First-principles data

At the r2SCAN meta-GGA level, CoUP<sub>2</sub> (P4/nmm) (+2% axial strain in the [001] direction) shows a calculated VBM–CBM gap of 0.0 eV.
At the PBEsol+SOC level, AlNi<sub>5</sub>Mn (P4/mmm) (remark: not the ground state) shows a calculated VBM–CBM gap of 0.0 eV.
At the B1WC level, WLi<sub>6</sub>O<sub>6</sub> (R-3) shows a calculated VBM–CBM gap of 4.9 eV.
According to SCAN, PdZr<sub>3</sub>Hf<sub>3</sub>Sb<sub>2</sub> (P-62m) (under biaxial strain of +4.5% in the (0001) plane, other dimensions fixed) has a calculated VBM–CBM gap of 0.0 eV.
At the DFT-LDA level, Mn2Pd3 (I4/mmm) (spins parallel) shows a calculated VBM–CBM gap of 0.0 eV.
At the HSE06 hybrid DFT level, FeC6Ge2N6 (P-3) (at 1 GPa) (remark: doubtful: the cells may differ in a second way, such as a distortion that only some of them made, so their differences needn't come from the stated change) shows a calculated VBM–CBM gap of 4.9 eV.
At the DFT (PBEsol) level, In<sub>3</sub>AgAs<sub>2</sub>Te<sub>2</sub> (P-4m2) (+1.5% shear deformation between [001] and [100]) shows a calculated VBM–CBM gap of 0.0 eV.
At the r2SCAN+rVV10 level, Cs2CdF4 (I4/mmm) (on the lattice of Cs2MnF4) shows a calculated VBM–CBM gap of 4.8 eV.
At the HSE06 hybrid DFT level, Pb<sub>5</sub>CoGd (P4/mmm) (keeping the GdCoIn<sub>5</sub> lattice) shows a calculated VBM–CBM gap of 0.0 eV.
According to rSCAN, GaCu<sub>2</sub>Mn (Fm-3m) (initially I4/mmm) has a calculated VBM–CBM gap of 0.0 eV.
At the DFT (PBEsol) level, AlAgFBr<sub>3</sub> (P1) shows a calculated VBM–CBM gap of 2.9 eV.
According to DD-RSH-CAM, C<sub>12</sub>H<sub>10</sub>I<sub>2</sub>ZnN<sub>2</sub>O<sub>4</sub> (P-1) has a calculated VBM–CBM gap of 4.0 eV.
According to HSE06 hybrid DFT, lithium aluminum selenide (R3m) has a calculated VBM–CBM gap of 1.7 eV. Measurements on LiAlSe2 (Pna21) find a band gap of 3.6 eV (powder, optical band gap).
At the MS2 level, FeLaCN (P4/nmm) (20 GPa) shows a calculated VBM–CBM gap of 0.0 eV.
At the r2SCAN0 level, corundum-type In2O3 (R-3c) (+1.5% shear strain between [0001] and [1-100]) shows a calculated VBM–CBM gap of 3.9 eV. In the lab, unstrained In2O3 (corundum type, R-3c) shows a band gap of 3.0 eV (approximate).
At the HSEsol level, Cd<sub>3</sub>Hf<sub>9</sub>CN<sub>2</sub> (P-3m1) (keeping the Ti<sub>9</sub>Cd<sub>3</sub>CN<sub>2</sub> lattice) shows a calculated VBM–CBM gap of 0.0 eV.
According to HSE06+D3, molybdenum hexafluoride (P-31m) (2 GPa) has a calculated VBM–CBM gap of 6.0 eV.
According to DFT-LDA, CsB<sub>3</sub>S<sub>5</sub> (P1) (-1.5% axial strain in the [100] direction) has a calculated VBM–CBM gap of 2.3 eV.
According to HSE06 hybrid DFT, SrFe2O6 (P63/mcm) (on the lattice of SrRu2O6) has a calculated VBM–CBM gap of 1.0 eV.
At the HSE06+D3 level, C<sub>2</sub>N<sub>4</sub>O<sub>4</sub>Te<sub>3</sub> (C2/c) shows a calculated VBM–CBM gap of 1.3 eV.
At the HISS level, Ti5WCo4 (P4/mmm) shows a calculated VBM–CBM gap of 0.0 eV.
According to vdW-DF2, In<sub>2</sub>CO (R-3m) ((0001) in-plane biaxial strain of +1.6%) has a calculated VBM–CBM gap of 0.0 eV.
According to HSE06 hybrid DFT, MnPd<sub>2</sub>Co<sub>2</sub> (I4mm) has a calculated VBM–CBM gap of 0.0 eV.
According to PBEsol0, Zn<sub>3</sub>MgS<sub>3</sub>Te (P3m1) has a calculated VBM–CBM gap of 1.9 eV.